First-principles data

tetragonal CoFePt (space group I4mm)
functional: vdW-DF
average DOS within approximately ±0.2 eV of the Fermi level: 0.867 states/eV per atom
mean Fermi velocity ⟨v_F⟩: 3.371 10⁵ m/s
spin polarisation of the electronic states near the Fermi level: -58.67 %
maximum atom-resolved spin moment: 2.821 μB

trigonal ordered WS1.75Se0.25 (space group P3m1), +1.6% (0001) biaxial strain
functional: GFN1-xTB (tight binding)
V/N: 17.7 Å3/atom

tetragonal BaO9Ru3Sr2 (space group P4/mmm), +1% (100) biaxial strain
functional: MACE-MPA-0 (machine-learned potential)
energy relative to the unstrained structure: 1.604 meV/atom
average of the two in-plane principal stresses (tension taken as positive): 1.965 GPa

CSnTi2 MAX phase (space group P6_3/mmc)
functional: PET-OMAD-S (machine-learned potential)
V/N: 14.5 Å3/atom

epsilon-niobium(III) nitride (space group P6_3/mmc), P63/mmc symmetry prior to optimization
functional: DFT (r2SCAN)
V/N: 11.1 Å3/atom
measured: NbN (Fm-3m): volume 10.52 Å³/atom (diffraction)

Al3B5N8 (space group Pmm2), at 1.5 GPa
functional: HSE06@PBE
remark: doubtful: the step to a band edge, which was taken from another method's bands, may not hold here
computed E_g: 4.93 eV

CdIn2O4 (space group Imma), -0.75% biaxial strain in the (001) plane
functional: DFT (PBEsol)
V/N: 13.8 Å3/atom
measured: unstrained CdIn2O4 (Fd-3m): volume 13.75 Å³/atom (diffraction)

tetragonal AgCuTi2 (space group P4mm)
functional: EAM (force field)
remark: doubtful: it relaxed to a cell whose proportions differ from the given one's by over 8%
G_H: 28.42 GPa
modulus of elasticity (Hill average): 77.66 GPa
elastic constant C11: 106.0 GPa
elastic constant C12: 84.92 GPa
elastic constant C13: 97.30 GPa
elastic constant C33: 115.5 GPa

trigonal ordered Ta0.5Nb0.5C (space group P-3m1)
functional: WC
remark: doubtful: it includes the strain energy of another functional's geometry
relative energy E_rel (reference: P3m1 ordering): 1.591 meV/atom

γ-Li3AsO4 (space group Pnma), -0.75% biaxial strain in the (001) plane
functional: SevenNet-0+D3(BJ) (machine-learned potential)
energy relative to the unstrained structure: 0.491 meV/atom
average of the two in-plane principal stresses (tension taken as positive): -0.978 GPa

FeCo2 (space group C2/m)
functional: DFT (PBEsol)
net spin moment: 1.88 μ_B/atom

orthorhombic ordered Hf0.75Zr0.25O2 (space group Pmmm)
functional: MACE-MPA-0 (machine-learned potential)
V/N: 11.0 Å3/atom